When MnFeTi2O6 in R3 (at 3 GPa) is calculated with PBEsol, the theoretical energy band gap is 0.00 eV.
When β-stannous sulfide is calculated with LDA, the theoretical energy band gap is 0.23 eV. In the lab, SnS (orthorhombic layered, Pnma) shows a band gap of 1.15 eV (80 K, optical absorption).
We ran PBE on CuGeSb2Te5 in No. 156 and found that its theoretical energy band gap is 0.00 eV.
We ran r2SCAN on WN (tungsten mononitride) in No. 187 (in the unit cell of NbN) and found that its theoretical energy band gap is 0.00 eV.
We ran PBE on the magnesium cadmium zinc oxide MgCdZn2O4 in No. 156 (remark: doubtful: the gap is so narrow that the bands may be crossed or inverted) and found that its theoretical energy band gap is 0.13 eV.
We ran PBEsol on CaPt2Al9 intermetallic in No. 191 and found that its theoretical energy band gap is 0.00 eV.
When the yttrium scandium gallium nitride YSc2Ga2N5 in No. 160 is calculated with HSEsol, the theoretical energy band gap is 1.86 eV.
We ran GW (G0W0 from PBEsol) on CuAu-ordered GaInP2 and found that its theoretical energy band gap is 1.38 eV. Measurements on Ga0.5In0.5P (alloy, F-43m) find a band gap of 1.9 eV (298 K, direct, random alloy (disordered Ga/In)).
When NaTa2O5 in Cmmm is calculated with r2SCAN (remark: doubtful: a missing or small moment may come from starting with too little spin, or none), the theoretical energy band gap is 0.00 eV.
We ran RPBE on Li2ScTa intermetallic in No. 25 and found that its theoretical energy band gap is 0.00 eV.
We ran HSE06 on Cs2MnTe2 in Ibam (-3% uniaxial strain along [010]) and found that its theoretical energy band gap is 2.68 eV.
When MnFe2Pt4Ni5 intermetallic in No. 99 (+3% [001] uniaxial strain) is calculated with PBE, the theoretical energy band gap is 0.00 eV.
When ZrTiO4 (zirconium titanate) in No. 115 is calculated with GW (G0W0 from PBE), the theoretical energy band gap is 3.84 eV. As measured, ZrTiO4 (alloy, Pbcn) has a band gap of 3.65 eV (diffuse reflectance at room temperature).
When cubic disilver oxide is calculated with HSE06, the theoretical energy band gap is 1.24 eV. In experiments on it, the band gap is 1.4 eV (direct, approximate).
We ran LDA on C2N3V2W3 in No. 6 ((001)-plane biaxial strain: -3%) and found that its theoretical energy band gap is 0.00 eV.
We ran B3LYP on S3SeZn4 in No. 156 and found that its theoretical energy band gap is 2.85 eV.
We ran HSE06@PBE on GeN2Si in No. 46 (at a pressure of 2.5 GPa) and found that its theoretical energy band gap is 2.38 eV.
When PbS4SiZn in No. 160 (-1.5% (0001) biaxial strain, out-of-plane dimension fixed) is calculated with PBEsol, the theoretical energy band gap is 0.00 eV.
We ran HSE06@PBE on antifluorite dilithium selenide and found that its theoretical energy band gap is 3.79 eV.
When the hafnium tin selenide HfSnSe4 in No. 82 (in the unit cell of HfSnS4) is calculated with PBE0@PBE, the theoretical energy band gap is 2.53 eV.
We ran rSCAN on AlAs5Ga7P3 in No. 6 and found that its theoretical energy band gap is 1.50 eV.
When Ge2PbTe3 in No. 71 is calculated with PBEsol, the theoretical energy band gap is 0.47 eV.
When the hafnium titanium nitride Hf2Ti3N5 in No. 139 (ε = +2.25% along [100], all other strain components zero) is calculated with PBEsol, the theoretical energy band gap is 0.00 eV.
When WMoS3Se in P3m1 is calculated with GFN1-xTB (tight binding), the theoretical energy band gap is 1.29 eV.
We ran PBEsol on O8Si3Ti in No. 65 (in the unit cell of SnSi3O8) and found that its theoretical energy band gap is 1.53 eV.
When LaTaO4 (lanthanum orthotantalate) in No. 115 is calculated with HSE06@PBE, the theoretical energy band gap is 3.90 eV.
We ran HSE06 on GePS3 in No. 7 and found that its theoretical energy band gap is 2.92 eV.
When Fe2PtMn9 in P4/mmm (on the lattice of Fe2PtNi9) is calculated with WC (remark: doubtful), the theoretical energy band gap is 0.00 eV.
We ran HSE06 on TaNb2SbO10 in Pm and found that its theoretical energy band gap is 2.97 eV.
We ran HSE06@PBE on CuAu-ordered AsGa2P (+1% (001) biaxial strain, out-of-plane dimension fixed) and found that its theoretical energy band gap is 1.39 eV. Experimentally, unstrained AsGa2P (alloy, F-43m) has a band gap of 2.0 eV (300 K).
We ran r2SCAN on AuIn3 intermetallic in No. 194 (in the unit cell of NiIn3) and found that its theoretical energy band gap is 0.00 eV.
When In2SeTe in No. 8 (+3.38% [001]/[010] shear strain) is calculated with r²SCAN+D3(BJ), the theoretical energy band gap is 0.70 eV.